Calculated properties

SevenNet-0+D3(BJ) (machine-learned potential) predicts that GaIn4P5 (R3m) has a volume of 24.4 Å^3/atom.
PBE predicts that PZT 50/50 (Pb2ZrTiO6) (Pmm2) has a volume of 14.3 Å^3/atom.
PBE predicts that C3Si5 (R3m) has a volume of 12.5 Å^3/atom.
PET-OMAD-S+D3(BJ) (machine-learned potential) predicts that Bi4TeSe2 (C2/m) has a volume of 29.2 Å^3/atom.
PBE+rVV10L gives sapphire (alumina) a volume of 8.7 Å^3/atom. Measurements on it find a volume of 8.48 Å³/atom (diffraction).
rigid-ion Morse (force field) predicts that α-quartz silica has a volume of 12.7 Å^3/atom. Experimentally, it has a volume of 12.56 Å³/atom (298 K, diffraction).
PBE predicts that NaLiCoAlO4 (Cm) has a volume of 9.1 Å^3/atom.
PBE+D3(BJ) predicts that Co2MnO6 (C2/m) has a volume of 10.4 Å^3/atom.